optB86b-vdW predicts that (NO2)BF4 (Cm) has a mean atomic volume of 12.2 Å³/atom. Experimentally, (NO2)BF4 (P21/c) has a volume of 12.36 Å³/atom (100 K, diffraction).

r2SCAN+D3 predicts that NbAs2S2 (P3m1) has a net magnetization of 0.08 Bohr magnetons per atom.

r2SCAN+rVV10 predicts that 211 MAX phase Zr2AlC has a flat-surface solar absorptance of 50 %, a plasmonic quality factor −ε1/ε2 at 633 nm of 0.00 and a reflectivity R(λ = 633 nm) of 45 %.

r2SCAN meta-GGA gives wolframite indium tantalate (P2/c) a theoretical density of 8.23 g/cm³, an energy above the lowest-energy combination of other phases of -58 meV atom⁻¹ and a cohesion energy of 6.25 eV atom⁻¹.

r2SCAN, for the best-conducting or the mean polarisation gives NiAuSb2 (P-3m1) a lowest plasmon excitation energy (polarization-averaged or polarized along the best-conducting direction) of 15.52 eV.

HSE06 hybrid DFT predicts that BiCrS3 (R3c) has a Heyd–Scuseria–Ernzerhof (HSE06) energy gap Eg of 0.82 eV.

r2SCAN meta-GGA predicts that RbHClF (Cm) has a net magnetization of 0.00 Bohr magnetons per atom.

HSE06 hybrid DFT gives ZnThN2 (R-3m) a theoretical smallest valence-to-conduction band separation at the same k-point of 3.12 eV.

r2SCAN, for the best-conducting or the mean polarisation predicts that TiRh7 (Fm-3m) has a lowest plasmon excitation energy (polarization-averaged or polarized along the best-conducting direction) of 9.50 eV.

r2SCAN meta-GGA gives TiCuSiAs (P4/nmm) a mean atomic volume of 14.6 Å³/atom.

optB86b-vdW predicts that HfZrBI2 (P3m1) has a theoretical density of 7.54 g/cm³ and an electronic DOS g(EF) of 0.30 per eV per atom.

r2SCAN+rVV10 predicts that Ca2HfTiN4 (Pmm2) has a net magnetization of 0.00 Bohr magnetons per atom.

r2SCAN+rVV10 predicts that RbGeBr3 (R3m) has a ground-state exciton binding energy including lattice screening of 0.0028 eV, a radius of the lowest-energy exciton including ionic screening of 100.9 Å, an energy below which phonons contribute 90% of the ionic screening of 26 meV, a phonon-screening-induced relative reduction in Eb of the lowest exciton of 90 % and an Eb(direct exciton)/ħω(highest polar phonons) of 0.11.

r2SCAN+rVV10 gives rubidium tetrachlorogallate (Pnma) a net magnetization of 0.00 Bohr magnetons per atom.

GGA-PBEsol predicts that LaSi2 (P6/mmm) has an ω_log of 17.5 meV, an intrinsic London penetration depth of 45 nm, an intrinsic coherence length ξ0 of 40 nm, a superconducting gap variation over the Fermi surface of 21 % and an electron–phonon coupling constant times mean square phonon energy of 580 meV².

r2SCAN meta-GGA predicts that La4CH2Br2 (R-3m) has a theoretical density of 5.93 g/cm³, an energy above the lowest-energy combination of other phases of 33 meV atom⁻¹, a cohesion energy of 4.48 eV atom⁻¹ and an electronic DOS g(EF) of 0.57 per eV per atom.

r2SCAN, for the best-conducting or the mean polarisation gives Pd2ZrIn (Fm-3m) (remark: above a zero of ε1 at 1.80 eV that is too damped to count) a lowest plasmon excitation energy (polarization-averaged or polarized along the best-conducting direction) of 12.41 eV.

r2SCAN meta-GGA gives Rb2Ca(TeO3)2 (R-3m) an ε∞ (r2SCAN) of 3.02.

linear response in PBEsol gives LiZr2TcIn2 (P4/mmm) an EPC constant λ of 0.84.

GGA-PBE gives Sn2TaS2 (R3m) (wavelength: 633, thickness: 10) a chroma C* of 7, a flat-surface solar absorptance of 35 %, a luminous transmittance T_lum at a film thickness of 10 nm of 37 % and a width of the photon-energy range with indefinite permittivity of 0.00 eV.

r2SCAN meta-GGA gives NaZn4As3 (R-3m) a mean atomic volume of 20.2 Å³/atom. Measurements on it find a volume of 20.61 Å³/atom (200 K, diffraction).

r2SCAN+rVV10 gives Ca2Zn2Br (P63/mmc) a ΔEf of -0.86 eV atom⁻¹.

the Bethe-Salpeter equation (on r2SCAN's bands) predicts that tetragonal ammonium bromide has a BSE-calculated electron–hole binding energy of the lowest-lying spin-singlet exciton of 0.578 eV, a splitting between the lowest singlet and the lowest bright exciton of 55 meV and a total oscillator strength f_tot of the first bright exciton of 1.97 per nm³.

TASK predicts that Ra2SrBr6 (I4/mmm) has a theoretical offset of the lowest direct gap above the band gap from the TASK meta-GGA of 0.00 eV.